Simulation summary

Q: What does SevenNet-l3i5 (machine-learned potential) give for W2InCsO8 in P-3m1 ((10-10) biaxial strain, ε = -2%)?
A: The volume per atom is 21 Å^3/atom.

Task: estimate the r²SCAN+D3(BJ) result for V2B3 in Cmcm (+2% biaxial strain in the (001) plane).
Answer: volume per atom 8 Å^3/atom
When unstrained V2B3 (Cmcm) is measured, the volume is 8.41 Å³/atom (diffraction).

Q: What does PET-OMAD-S (machine-learned potential) give for In4AuAg in P4/mmm?
A: The volume per atom is 23 Å^3/atom.

Task: estimate the MACE-MPA-0 (machine-learned potential) result for Cd2YBiO6 in R3.
Answer: volume per atom 14 Å^3/atom

Q: What does PET-OMAD-S (machine-learned potential) give for delafossite InAgO2 in R-3m ((11-20) biaxial strain, ε = -1.6%)?
A: The volume per atom is 14 Å^3/atom.
Experimentally, unstrained InAgO2 (R-3m) has a volume of 14.63 Å³/atom (diffraction).

Task: estimate the DFT (LDA) result for Cu2Pd3V in P4/mmm.
Answer: volume per atom 13 Å^3/atom

Task: estimate the WC result for SrLi2Se2 in P-3m1.
Answer: volume per atom 23 Å^3/atom

Q: What does PET-MAD-S 1.6 (machine-learned potential) give for Al4Se3Po2 in C2/m?
A: The volume per atom is 23 Å^3/atom.

Task: estimate the DFT-r2SCAN result for In in I4/mmm (remark: doubtful).
Answer: volume per atom 27 Å^3/atom
In the lab, In (I4/mmm) shows a volume of 25.49 Å³/atom (diffraction).

Task: estimate the DFT-PBEsol result for Sc2GaN3 in P-3m1 (+1% biaxial strain in the (0001) plane).
Answer: volume per atom 11 Å^3/atom

Task: estimate the r²SCAN+rVV10 result for Cu2Hf3 in I4/mmm (4 GPa).
Answer: volume per atom 17 Å^3/atom

Task: estimate the BLYP result for Zn4MgS2Se3 in R3m.
Answer: volume per atom 24 Å^3/atom

Task: estimate the rVV10 result for SnBi2Se5 in P1.
Answer: volume per atom 33 Å^3/atom

Task: estimate the PET-OMat-S (machine-learned potential) result for Ga2HgS2Se2 in C2 (1 GPa).
Answer: volume per atom 25 Å^3/atom

Q: What does MS2 give for Cr3Si-type PtTi3?
A: The volume per atom is 16 Å^3/atom.
Experiment gives it a volume of 15.91 Å³/atom (diffraction).

Task: estimate the DFT-PBEsol result for MoZrGe2Si2 in C2/m.
Answer: volume per atom 16 Å^3/atom

Q: What does rVV10 give for rock-salt VC in Fm-3m?
A: The volume per atom is 9 Å^3/atom.
Measurements on it find a volume of 9.14 Å³/atom (diffraction).

Task: estimate the DFT-r2SCAN result for ZnCa4 in I4/mmm.
Answer: volume per atom 35 Å^3/atom

Task: estimate the DFT (LDA) result for PdPtHf4 in P4/mmm (+2.4% uniaxial deformation along [001]).
Answer: volume per atom 18 Å^3/atom

Q: What does r²SCAN+D3(BJ) give for SbF3 in Cmcm?
A: The volume per atom is 14 Å^3/atom.
When SbF3 (Ama2) is measured, the volume is 16.76 Å³/atom (diffraction).

Q: What does DFT-HSE06 give for HfSr2O4 in Pbam ((001) biaxial strain, ε = +3%)?
A: The volume per atom is 16 Å^3/atom.

Task: estimate the EAM (force field) result for Zr3Mg in I4/mmm ((001) biaxial strain, ε = +0.75%).
Answer: volume per atom 23 Å^3/atom

Q: What does DFT-PBEsol give for ordered BaTe0.25Se0.75 in R-3m?
A: The volume per atom is 37 Å^3/atom.

Q: What does optB88-vdW give for Hf2Ge in I4/mcm (+1% uniaxial deformation along [110])?
A: The volume per atom is 20 Å^3/atom.

Q: What does PET-MAD-S 1.6 (machine-learned potential) give for Rh2Ru4WTa in C2/m?
A: The volume per atom is 14 Å^3/atom.

Task: estimate the DFT-PBEsol result for Zr3MgN in Pmmm (-2.4% uniaxial deformation along [100]).
Answer: volume per atom 18 Å^3/atom

Q: What does optPBE-vdW give for Al2Zn2La in P4/mmm?
A: The volume per atom is 20 Å^3/atom.
When Al2Zn2La (I4/mmm) is measured, the volume is 20.29 Å³/atom (diffraction).

Q: What does DFT (LDA) give for TlInS2 in I4/mcm?
A: The volume per atom is 24 Å^3/atom.
As measured, TlInS2 (P63/mmc) has a volume of 23.63 Å³/atom (diffraction).

Task: estimate the MACE-MPA-0 (machine-learned potential) result for BAl3N2As2 in Cm.
Answer: volume per atom 14 Å^3/atom

Q: What does HISS give for RbBrF2 in R-3m ((0001) biaxial strain, ε = -2.25%)?
A: The volume per atom is 27 Å^3/atom.

Q: What does PET-OMat-S (machine-learned potential) give for Ni6SiGa in P4/mmm?
A: The volume per atom is 11 Å^3/atom.

Q: What does DFT-HSE06 give for Al4NP2Sb in P-4m2?
A: The volume per atom is 19 Å^3/atom.